Crystal & Space group & System & Theory & Result & lab value \\
\hline
RuSnSr2O6 & I4/m & - & LAK & magnetic moment 0.20 μB per atom & - \\
CrCoS2Br2 & - & two-dimensional structure & HSEsol & largest local magnetic moment (spin contribution) 2.729 μ_B & - \\
Zr4CN3 & R-3m & +1.2% (0001) biaxial strain & PET-OMat-S (machine-learned potential) & volume per atom 12.6 Å^3/atom & - \\
Rb2CsScF6 & I4/m & -1.2% biaxial strain in the (110) plane & GGA-PBEsol & calculated lowest direct bandgap 6.341 eV & - \\
TaYLi4O6 & C2 & +0.8% strain applied along the [100] axis & SevenNet-0 (machine-learned potential) & E(ε) − E(0) 0.160 meV atom⁻¹; axial stress under uniaxial loading (tensile positive) 0.593 GPa & - \\
Ta2WCo9 & R3m & +1.5% uniaxial strain along [0001], other dimensions held & vdW-DF-cx & calculated band gap Eg 0.00 eV & - \\
wurtzite InN & P63mc & - & PET-OMAD-S (machine-learned potential) & volume per atom 15.5 Å^3/atom & volume = 15.39 Å³/atom (diffraction) \\
CoAl3 & Pm-3m & - & PET-OMat-S (machine-learned potential) & lowest optical phonon frequency at Γ (imaginary shown as negative) 149.2 cm⁻¹ & - \\
Sn7Ge & P-43m & +0.75% biaxial strain in the (110) plane & PET-OMAD-S (machine-learned potential) & E(ε) − E(0) 0.820 meV atom⁻¹; average of the two in-plane principal stresses (tension taken as positive) 0.539 GPa & - \\
GaN & - & +0.75% (0001) biaxial strain & GGA-PBE & electron effective mass 0.15 mₑ & unstrained GaN (wurtzite, P63mc): electron mass = 0.2 m_e (300 K) \\
MgGeN2 & P3m1 & -0.8% strain applied along the [0001] axis & PET-OMat-S (machine-learned potential) & volume per atom 12.3 Å^3/atom & - \\
ordered Ge0.5Sn0.5O & P4mm & - & PBE0@PBE & calculated lowest direct bandgap 3.248 eV & - \\
HfZrS4 & I-4m2 & - & AM05 & volume per atom 23.0 Å^3/atom & - \\
GeSi11 & P3m1 & keeping the PbSi11 lattice & GGA-PBEsol & calculated band gap Eg 0.47 eV & - \\
MnK2S2 & Ibam & +1.6% strain applied along the [100] axis & GGA-PBEsol & magnetic moment 1.00 μB per atom & - \\
In6N5P & P3m1 & - & r²SCAN & volume per atom 17.1 Å^3/atom & - \\
rhombohedral AgBiSe2 & R-3m & +0.8% biaxial strain in the (10-10) plane & PET-OMat-S (machine-learned potential) & E(ε) − E(0) 0.701 meV atom⁻¹; average of the two in-plane principal stresses (tension taken as positive) 0.558 GPa & - \\
CdPbCs2Cl6 & P4/mmm & - & PET-MAD-S 1.6+D3(BJ) (machine-learned potential) & volume per atom 32.3 Å^3/atom & - \\
Al8Cu3Ir & C222 & +2% (001) biaxial strain & r²SCAN & volume per atom 15.1 Å^3/atom & - \\
ordered Pt2Ge0.5Si0.5 & P-6m2 & - & GGA-PBE & volume per atom 15.6 Å^3/atom & - \\
Hf2Ag & I4/mmm & - & r²SCAN & lowest optical phonon frequency at Γ (imaginary shown as negative) 106.6 cm⁻¹ & - \\
In5Ga3O12 & P1 & +2% biaxial strain in the (001) plane & HSE06@PBE & calculated band gap Eg 2.40 eV & - \\
Fe4SeTe3 & P4mm & - & PBE+D3(BJ) & unit-cell parameter a 3.575 Å; c 12.25 Å; D_calc 7.265 g/cm^3; mean nearest-neighbour distance 2.491 Å; minimum first-shell distance around Fe 2.392 Å; longest Fe–neighbour distance in the first coordination sphere 2.568 Å & - \\
TiSiC2 & P3m1 & - & MACE-MPA-0+D3(BJ) (machine-learned potential) & bulk modulus 182 GPa & - \\